Calculated properties

Compound & Space group & System & Method & Remark & Result & observed \\
\hline
Cu2ZnI4 & I-42m & +1% uniaxial strain along [100] & DFT-r2SCAN & - & lowest zone-centre optic mode frequency (negative when imaginary) 50.35 cm⁻¹; average electronic part of the relative permittivity 4.995; orientationally averaged refractive index in the long-wavelength limit 2.235 & - \\
In₂SeS & P2/m & - & DFT-PBEsol & doubtful: it relaxed to a cell whose proportions differ from the given one's by over 8% & electron band mass 0.28 m_e & - \\
Cu6SnWSe4S4 & Imm2 & - & DD-RSH-CAM & - & computed Eg^dir 1.861 eV & - \\
SrLaAg₂Ga₂ & P-3m1 & uniaxially strained by +2.4% along [11-20] & HSE12 & - & density of states within about 0.2 eV of the Fermi energy 0.565 states/eV per atom; uniaxial tensile stress (negative in compression) 2.036 GPa & - \\
Ag₂SiSe₃ & P2₁/c & - & DFT-PBEsol & doubtful & εs 12.8 & - \\
Li₄CuNCl₂ & Immm & - & DFT-PBEsol & - & formation energy from the elements -1.08 eV per atom & - \\
CaYCuAg & F-43m & in the CaYAuAg lattice & TPSS & - & density of states within about 0.2 eV of the Fermi energy 0.764 states/eV per atom; mean carrier speed at the Fermi energy 5.129 10⁵ m/s & - \\
KNbO3 & Amm2 & -1.6% biaxial strain in the (010) plane & DFT (LDA) & - & average electronic part of the relative permittivity 5.403; orientationally averaged refractive index in the long-wavelength limit 2.325 & unstrained KNbO3 (Amm2): electronic permittivity = 4.69, refractive index = 2.33 (at 633 nm) \\
Cs2CaH2F2 & I4/mmm & at 1 GPa & DFT-r2SCAN & - & εs 7.2 & - \\
CdAg3 & P-6m2 & - & DFT-PBEsol & - & computed bandgap 0.00 eV & - \\
Na₂Pd₃O₄ & Immm & uniaxially strained by +2% along [001] & DFT-HSE06 & - & lowest zone-centre optic mode frequency (negative when imaginary) 71.81 cm⁻¹ & - \\
MgZrIrTl & F-43m & - & PET-MAD-S 1.6 (machine-learned potential) & - & average volume per atom 18.6 Å3/atom & - \\
Zn₂SnTe₂Se₂ & P2 & P = 6 GPa & B1WC & - & computed bandgap 0.25 eV & - \\
AgCuPbSiTe₄ & I-4 & - & r²SCAN+rVV10 & - & hole effective mass mh* harmonically averaged over directions 0.350 m_e & - \\
MgHgZn3S5 & R3m & - & DFT-r2SCAN & without LO-TO splitting & ω_max(Γ) 393 cm⁻¹ & - \\
Au4AgIn & C2/m & -1.6% uniaxial strain along [001] & DFT-r2SCAN & - & average volume per atom 18.0 Å3/atom & - \\
Ta₂PtPd & Cmmm & - & PET-MAD-S 1.6 (machine-learned potential) & - & lowest zone-centre optic mode frequency (negative when imaginary) 57.52 cm⁻¹ & - \\
Ga₃Al₂P₄As & R3m & - & PET-MAD-S 1.6 (machine-learned potential) & - & VRH shear modulus G 46.50 GPa; Hill Young's modulus EH 115.9 GPa; elastic stiffness coefficient c11 147.0 GPa; elastic stiffness coefficient c12 44.77 GPa; elastic stiffness coefficient c13 35.78 GPa; elastic stiffness coefficient c33 157.8 GPa & - \\
MgPb₃SnS₅ & R3m & uniaxially strained by -1.2% along [0001] & PET-OMAD-S (machine-learned potential) & - & average volume per atom 23.5 Å3/atom & - \\
CdIn₂GeO₆ & R-3 & - & TM & - & average volume per atom 12.2 Å3/atom & - \\
Na2TaNb5O16 & P1 & - & r²SCANh & - & computed Eg^dir 4.298 eV & - \\
Sc₃InO & Pm-3m & - & DFT-r2SCAN & - & formation energy from the elements -1.64 eV per atom & - \\
epsilon-InSe & - & under biaxial strain of +1.2% in the (0001) plane & HLE17 & - & computed Eg^dir 0.656 eV & unstrained InSe (P-6m2): band gap = 1.31 eV (4 K, near-band-edge photoluminescence peak) \\
ScInGaN₃ & P3m1 & - & PET-MAD-S 1.6 (machine-learned potential) & - & formation energy from the elements -0.75 eV per atom & - \\
Nb₂Ni₃ & Immm & in the Nb₂Pt₃ lattice & DFT-r2SCAN & - & density of states within about 0.2 eV of the Fermi energy 0.913 states/eV per atom & - \\
MgGeAsP & I2₁2₁2₁ & - & DFT-HSE06 & - & computed bandgap 1.98 eV & - \\
Au₂Ag₂In₃Sn₅ & Fmm2 & - & TM & doubtful: it includes the strain energy of another functional's geometry & ΔE_mix vs. P4/mmm AuAgIn₄ and P4/mmm AuAgSn₄ -6.623 meV atom⁻¹ & - \\
CaMgVI₆ & P312 & under biaxial strain of +2% in the (0001) plane & TM & - & max. atomic spin moment ms 2.599 Bohr magnetons & - \\
CdGa₄Sb₄Se & R3m & - & DFT-PBEsol & - & incompressibility 51 GPa & - \\
B₄P₃Sb & Amm2 & uniaxially strained by +1.5% along [001] & GFN1-xTB (tight binding) & - & average volume per atom 13.2 Å3/atom & - \\
FeNiCu₂ & I-4m2 & - & EAM (force field) & - & VRH shear modulus G 51.56 GPa; Hill Young's modulus EH 136.9 GPa; elastic stiffness coefficient c11 163.3 GPa; elastic stiffness coefficient c12 113.4 GPa; elastic stiffness coefficient c13 119.4 GPa; elastic stiffness coefficient c33 161.2 GPa & - \\
SrMg2Sb2O8 & R-3 & - & AM05 & - & hole effective mass mh* harmonically averaged over directions 2.555 m_e & - \\